- hexagonal Sc₄SnC₂Se (space group P-6m2): LDA calculated band gap 0.0 eV
- V2GaC (space group P63/mmc), +3% biaxial strain in the (0001) plane, other dimensions held: HSE06 calculated band gap 0.0 eV
- zinc blende CuO, +2.4% uniaxial strain along [110], other dimensions held: r2SCAN calculated band gap 0.0 eV
- tetragonal Mg₂CdZn₂O₅ (space group I-4m2): PBEsol calculated band gap 1.1 eV
- orthorhombic B₂PAs (space group Pmc2₁), +2.4% biaxial strain in the (001) plane, other dimensions held: GFN1-xTB (tight binding) calculated band gap 2.3 eV
- tetragonal Al₂AsSb (space group I-42d): LDA calculated band gap 1.3 eV
- Sn2Si3C4Ge (space group I-4m2): PBEsol+SOC calculated band gap 0.0 eV
- tetragonal Hg₅SSe₄ (space group I4/mmm): LDA calculated band gap 0.0 eV
- HfAu4 (space group I4/m), +1% uniaxial strain along [001]: LDA (VWN) calculated band gap 0.0 eV
- ZrNi4Au (space group F-43m): HSE06 calculated band gap 0.0 eV
- rhombohedral CdAl₄P₄Te (space group R3m): r2SCAN calculated band gap 0.5 eV
- TiO₂-II (space group Pbcn), -1.5% biaxial strain in the (001) plane: r2SCAN calculated band gap 3.0 eV; vs observed: TiO2 (Pbcn): band gap = 3.18 eV (powder, nanostructure, valence-loss EELS and UV-VIS diffuse reflectance)